{"compound": "cubic CoVSi", "space_group": "#216", "method": "PBEsol", "V/N [Å3/atom]": 13, "expt.": "CoVSi (Pnma): volume 12.23 Å³/atom (293 K, diffraction)"}